Computed values

cubic zinc chromium oxide ZnCr2O4 (space group Fd-3m, #227) | revTPSS | incompressibility: 191 GPa; vs expt.: bulk modulus 183.1 GPa (spinel)
rock-salt YbSe (space group Fm-3m) | r2SCAN+rVV10 | cell volume per atom: 24.2 Å3/atom; vs expt.: volume 26.09 Å³/atom (diffraction)